First-principles data

CoPt8 (space group I4/mmm), under 15 GPa; MEAM (force field); volume 14.0 Å³ per atom
ordered Ga0.5Al0.5As0.75Sb0.25 (space group C2), -3% equibiaxial strain in (001); DFT-HSE06; volume 23.5 Å³ per atom
YPtP2 (space group I-4m2); SOGGA11; volume 18.9 Å³ per atom
CaIn4Zn2 (space group I4/mmm); HISS; volume 23.6 Å³ per atom
Ti6Nb2MoNi3 (space group Cmmm); r2SCAN+rVV10; volume 14.9 Å³ per atom
Zr4NiCo (space group I422); EAM (force field); volume 18.0 Å³ per atom
half-Heusler ScAuPb; PET-MAD-S 1.6 (machine-learned potential); volume 23.8 Å³ per atom
Ag2CuIn (space group P4/mmm); DFT-r2SCAN; volume 16.9 Å³ per atom
SrIn2 (space group Imma); TM; volume 28.9 Å³ per atom
InNiBi (space group F-43m); PET-OMat-S (machine-learned potential); volume 22.3 Å³ per atom
SrMgSn (space group Pnma); DFT (LDA); volume 27.6 Å³ per atom [experimental value: volume 29.35 Å³/atom (diffraction)]
HfPt2Cu (space group I4/mmm); r2SCAN+SOC; volume 15.4 Å³ per atom
HfZr2VN4 (space group P-6m2); DFT-PBEsol; volume 10.8 Å³ per atom
NiAs-type IrSn (space group P63/mmc), under 6 GPa; PET-OMat-S (machine-learned potential); volume 19.2 Å³ per atom [experimental value: IrSn (P63/mmc) at ambient pressure: volume 19.05 Å³/atom (diffraction)]
AgCdSn (space group I4mm); DFT-PBEsol; volume 21.2 Å³ per atom
Ta2CN (space group P3m1); r2SCAN+rVV10; volume 13.4 Å³ per atom